When TlCuSe (P4/nmm) is measured, the band gap is 0.56 eV (polycrystal, doped, Arrhenius fit of Hall carrier density). TlCuSe (P4/nmm) was studied in HSE06 hybrid DFT, where its calculated bandgap energy equals 0.81 eV.
Within HSE06 hybrid DFT, the zinc aluminum telluride ZnAl₂Te₄ (I4̄) is found to have a calculated bandgap energy of 2.45 eV.
Mg6SbPN2 (Fm-3m) was studied in r2SCAN meta-GGA, where its calculated bandgap energy equals 1.76 eV.
Within HSE06 hybrid DFT, the rubidium sodium silver arsenide RbNa₂Ag₃As₂ (R3̄m) is found to have a calculated bandgap energy of 1.03 eV.
Within HSE06 hybrid DFT, Cl3 H4 N1 (Pnma) is found to have a calculated bandgap energy of 4.08 eV.
the rubidium iron hydride RbFeH₃ (P6₃/mmc) was studied in r2SCAN meta-GGA, where its calculated bandgap energy equals 0.00 eV.
Within HSE06 hybrid DFT, Be1 C1 O3 (Cmc2₁) is found to have a calculated bandgap energy of 6.05 eV.
Within G0W0 with spin-orbit coupling, Li3PH2 (P4mm) is found to have a calculated bandgap energy of 2.96 eV.
When LiF (Fm-3m) is measured, the band gap is 13.7 eV (single crystal, optical absorption). the lithium fluoride LiF (I4₁md) was studied in r2SCAN+rVV10, where its calculated bandgap energy equals 6.80 eV.
Within HSE06 hybrid DFT, Ag2GaTe2Br (I-4m2) is found to have a calculated bandgap energy of 0.82 eV.
Cs2CdO2 (I4/mmm) was studied in HSE06 hybrid DFT, where its calculated bandgap energy equals 3.05 eV.
F3 Se1 Ta1 (Cmc2₁) was studied in HSE06 hybrid DFT, where its calculated bandgap energy equals 2.80 eV.